| crystal | symmetry | case | theory | remark | result | lab value |
|---|---|---|---|---|---|---|
| ScMgGe (scandium magnesium germanide) | Pnma | - | GGA-PBE | - | mass per unit volume 3.97 g/cm3; energy relative to competing phases 34 meV per atom; atomization energy per atom 3.67 eV atom⁻¹; DOS at the Fermi level 0.75 per eV per atom | - |
| Sc4Pt3 | P4/mmm | wavelength: 633, thickness: 10 | PBEsol, from the optical spectrum | - | ħω_p (Drude) 4.14 eV | - |
| Sr₃WO₄F₄ | P4̄3m | - | r²SCAN | - | highest Γ-point phonon frequency without LO–TO splitting 903 1/cm; phonon frequency ω of the strongest Raman-active mode with 700 < ω < 1400 cm⁻¹ 903 1/cm; Raman scattering efficiency of the strongest peak in the 700–1400 cm⁻¹ range 71.1 10⁻⁹ per cm and steradian; total Raman efficiency S_tot in the 700–1400 cm⁻¹ window without LO lines 84.9 10⁻⁹ per cm and steradian; integrated intensity of the strongest Raman peak between 700 and 1400 cm⁻¹ relative to the whole spectrum 38 % | - |
| RuO₂ (ruthenium oxide) | P4₂/mnm | - | r²SCAN | - | heat of formation -1.2 eV atom⁻¹ | formation enthalpy -305.1 kJ/mol (298 K, Kubaschewski thermochemical tables) |
| CsBe₂(BO₃)F₂ | R32 | - | r2SCAN+rVV10 | - | theoretical minimum direct band gap 6.69 eV | optical gap 8.23 eV (UV absorption edge) |
| Li₆BeO₄ (lithium beryllium oxide) | P4̄m2 | - | r²SCAN | - | net magnetic moment μ 0.0 μB/atom | - |
| RbBiTi₂O₆ (rubidium bismuth titanium oxide) | P4/mmm | - | r2SCAN+rVV10 | - | mean atomic volume 15 Å³ per atom | - |
| CaPdH (calcium palladium hydride) | Pmma | - | r²SCAN | - | mass per unit volume 5.39 g/cm3; atomization energy per atom 3.45 eV atom⁻¹; DOS at the Fermi level 0.248 per eV per atom | - |
| CuPO₂F₂ | Cmcm | - | r2SCAN+rVV10 | - | net magnetic moment μ 0.0 μB/atom | - |
| LiNbF₆ (lithium niobium fluoride) | R3̄ | - | r2SCAN, of the electrons alone, at long wavelengths | - | Δn 0.005; real part of the refractive index 1.518 | - |
| AuBr2Cl | C2/m | - | r2SCAN+rVV10 | - | electric field gradient Vzz at the Br site 74.38 10²¹ V/m²; EFG asymmetry parameter η at Br 0.06; nuclear quadrupole resonance frequency of ⁷⁹Br 277.8 MHz; ⁷⁹Br nuclear quadrupole coupling constant 555.2 MHz | - |
| K5Ti3O6F5 | P21/m | - | r2SCAN+rVV10 | without LO-TO splitting | ω_max(Γ) 892 1/cm | - |
| Rb4ZnSbCl3 | P4/nmm | - | HSE06 | - | heat of formation -1.5 eV atom⁻¹ | - |
| NiCuBe₂ intermetallic | P4/mmm | - | r²SCAN | - | maximum magnetic moment on an individual atom 0.26 Bohr magnetons; saturation magnetization 0.00 T; magnitude of the spin polarisation P at the Fermi energy 0.0 %; energetic preference for ferromagnetism over the lowest-lying alternative ordering -3 meV per magnetic atom | - |
| Pd6TlTe2 | I4mm | - | r2SCAN+rVV10, from the optical spectrum | - | ħω_p (Drude) 3.08 eV | - |
| Nb₄CuGe₃ (niobium copper germanide) | I4/mcm | - | r²SCAN | - | mass per unit volume 8.53 g/cm3; energy relative to competing phases 33 meV per atom; atomization energy per atom 5.59 eV atom⁻¹; DOS at the Fermi level 0.42 per eV per atom | - |
| KNaAg₂Cl₄ (potassium sodium silver chloride) | P4/mmm | - | r²SCAN | - | mass per unit volume 3.68 g/cm3; energy relative to competing phases 56 meV per atom; atomization energy per atom 2.96 eV atom⁻¹ | - |
| CaLa₂Si (calcium lanthanum silicide) | Pnma | - | GGA-PBE | - | net magnetic moment μ 0.0 μB/atom | - |
| BaSrCu₂Si₂ (barium strontium copper silicide) | P3̄m1 | wavelength: 633, thickness: 10 | r2SCAN, for the best-conducting or the mean polarisation | - | lowest plasmon energy for the electric field along the most conductive direction or averaged over directions 2.97 eV | - |
| FeInO₃ (iron indium oxide) | R3m | - | r²SCAN | - | heat of formation -1.7 eV atom⁻¹ | - |
| PdCl2 | C2/m | temperature: 300, bands: hse06, carriers: holes, doping: 19 | phonons at Γ and the response to a field (r2SCAN+rVV10) | - | total (electronic + ionic) dielectric constant passed to AMSET 5.3; effective polar phonon energy 29 meV | - |
| MgZr₃Fe₈ intermetallic | P4̄m2 | - | r²SCAN | - | √⟨v_F²⟩ 3.31 10⁵ m/s; majority-spin plasma frequency squared minus minority-spin plasma frequency squared 4.1 eV² | - |
| Zr2GaAl5 | Immm | - | r²SCAN | - | mass per unit volume 4.69 g/cm3; energy relative to competing phases 0 meV per atom; atomization energy per atom 4.56 eV atom⁻¹; DOS at the Fermi level 0.24 per eV per atom | - |
| LiIn₃Bi intermetallic | Cm | - | r2SCAN+rVV10 | - | heat of formation -0.1 eV atom⁻¹ | - |